Task: estimate the DFT-r2SCAN result for Ag2BaGeF8 [#10].
Answer: V/N 15.3 Å³ per atom

Q: What does DFT-r2SCAN give for Sn2Pt9Co [#123]?
A: The V/N is 15.7 Å³ per atom.

Task: estimate the r2SCAN+U+rVV10 result for CaCo2Mn4O12 [C2].
Answer: V/N 10.9 Å³ per atom

Q: What does DFT-r2SCAN give for Ga12AuCa2 [#123]?
A: The V/N is 19.6 Å³ per atom.

Q: What does DFT-r2SCAN give for TiBiBO5 [#15]?
A: The V/N is 10.8 Å³ per atom.

Q: What does DFT-r2SCAN give for CuSc3O [#63]?
A: The V/N is 16.1 Å³ per atom.

Q: What does DFT-r2SCAN give for BaNaB9O15 [#161]?
A: The V/N is 12.0 Å³ per atom.
Experimentally, it has a volume of 11.88 Å³/atom (diffraction).

Task: estimate the DFT-r2SCAN result for PaMgNa2S4 [#10].
Answer: V/N 21.7 Å³ per atom